Calculated properties

When GaSc2AlB2N6 (Cm) (-2% uniaxial strain along [100]) is calculated with PET-MAD-S 1.6 (machine-learned potential), the cell volume per atom is 10 Å³/atom. We ran SevenNet-0 (machine-learned potential) on Mn$_{2}$Co$_{3}$Pt (Cmmm) and found that its lowest zone-centre optic mode frequency (negative when imaginary) is -50.06 cm-1. When In$_{2}$Ga$_{2}$AlN$_{5}$ (R3m) (+1% axial strain in the [11-20] direction) is calculated with LDA, the energy difference ΔE with respect to the unstrained lattice is 0.967 meV atom⁻¹ and the stress along the uniaxial loading direction (positive for tension) is 3.137 GPa. When MnSnNP (P3m1) (+0.5% axial strain in the [1-100] direction) is calculated with MACE-MPA-0 (machine-learned potential), the cell volume per atom is 17 Å³/atom. We ran PET-OMat-S (machine-learned potential) on TaWC$_{2}$ (R-3m) (+0.8% axial strain in the [1-100] direction) and found that its energy difference ΔE with respect to the unstrained lattice is 0.978 meV atom⁻¹ and its stress along the uniaxial loading direction (positive for tension) is 3.431 GPa. We ran LDA on L12 Ni$_{3}$Fe (Pm-3m) (+1% axial strain in the [001] direction) and found that its spin polarisation of the electronic states near the Fermi level is -61.99 %, its largest on-site spin moment is 2.709 μ_B, its energy difference ΔE with respect to the unstrained lattice is 0.647 meV atom⁻¹ and its stress along the uniaxial loading direction (positive for tension) is 2.086 GPa. As measured, unstrained Ni3Fe (Pm-3m) has an ordered moment of 2.97 μB (for Fe, neutron diffraction). We ran SevenNet-l3i5 (machine-learned potential) on MnCoNi$_{2}$ (C2/m) (remark: without LO-TO splitting) and found that its maximum zone-center phonon frequency (no LO-TO splitting) is 317 cm-1. We ran r2SCAN on Zr$_{2}$Fe$_{3}$Ge (P6$_{3}$/mmc) (treated as non-magnetic) (remark: doubtful: it includes the strain energy of another functional's geometry) and found that its total energy with respect to the ferromagnetically initialised solution is 659.8 meV per Fe atom.